First-principles data

Q: What does PBE give for rhombohedral lithium niobate (space group No. 161)?
A: The hole mass (harmonic mean over directions) is 2.035 m_e.

Q: What does PBE+U give for LiTi2Mn6O13 (space group R-3)?
A: The net moment is 1.14 μB per atom.

Task: estimate the PET-OMAD-S+D3(BJ) (machine-learned potential) result for defect chalcopyrite cadmium thioaluminate.
Answer: volume 21.2 Å³ per atom
Experiment gives it a volume of 22.82 Å³/atom (diffraction).

Task: estimate the PBE result for KLaO6Ti2 (space group No. 38).
Answer: lattice constant a 7.860 Å, lattice constant b 5.586 Å, lattice constant c 5.606 Å, density 4.989 g/cm³ and mean distance to the nearest neighbour 2.066 Å

Q: What does PBE+U give for As2LiNiO7 (space group No. 4)?
A: The energy of formation is -1.61 eV per atom.

Task: estimate the LDA (VWN) result for 1T-germanium diselenide (in the unit cell of SnSe2).
Answer: calculated band gap 0.00 eV
Measurements on unstrained GeSe2 (amorphous) find an optical gap of 2.2 eV (optical absorption).

Q: What does SevenNet-0 (machine-learned potential) give for GaIn2P3 (space group No. 119) ((001) plane strained biaxially by -1%)?
A: The energy relative to the unstrained cell is 1.438 meV/atom and the mean in-plane stress, positive in tension is -0.946 GPa.

Q: What does rSCAN give for Al4Se3S (space group P3m1)?
A: The calculated smallest direct gap is 2.729 eV.

Q: What does PBEsol give for CaCu5-type LaNi5 (space group P6/mmm)?
A: The density is 8.762 g/cm³, the mean distance to the nearest neighbour is 2.489 Å, the lattice constant a is 4.914 Å, the lattice constant c is 3.918 Å and the mean distance from the Ni site to its first shell of neighbours is 2.432 Å.
In the lab, it shows a density of 8.27 g/cm³ (CaCu5 type, from unit cell) and a = 5.013, c = 3.986 Å (CaCu5 type, 298 K, X-ray diffraction).

Task: estimate the PBE result for Li6TeO6 (lithium orthotellurate) (space group No. 148).
Answer: density 3.329 g/cm³, mean distance to the nearest neighbour 1.925 Å and lattice constant a 5.793 Å
As measured, it has a = 7.922, c = 6.956 Å (diffraction).

Q: What does WC give for Au4Ni3 (space group No. 8) (ferromagnetically ordered)?
A: The net moment is 0.17 μB per atom.

Task: estimate the r2SCAN result for CaHf2O6Sr (space group No. 38).
Answer: mean electron mass 0.56 electron masses

Task: estimate the PBE result for CaO12Pb2SrTi4 (space group No. 139).
Answer: calculated smallest direct gap 2.010 eV

Task: estimate the LDA result for SiGe2N4 (space group P21/m) (+1% biaxial strain in the (001) plane).
Answer: energy relative to the unstrained cell 2.796 meV/atom and mean in-plane stress, positive in tension 3.939 GPa

Task: estimate the PBEsol result for Co3RuSi8 (space group No. 65).
Answer: lattice constant a 7.604 Å, lattice constant b 10.99 Å, lattice constant c 3.779 Å, density 5.287 g/cm³ and mean distance to the nearest neighbour 2.311 Å

Task: estimate the GFN1-xTB (tight binding) result for GaAl4P5 (space group Cm).
Answer: volume 21.6 Å³ per atom